Calculated properties

SevenNet-l3i5 (machine-learned potential) gives Heusler LaAg₂In an atomic volume of 24 A^3/atom. In the lab, it shows a volume of 22.90 Å³/atom (diffraction). optB88-vdW predicts that L10 VIr (P4/mmm, No. 123) has an atomic volume of 14 A^3/atom. Experiment gives it a volume of 13.79 Å³/atom (diffraction).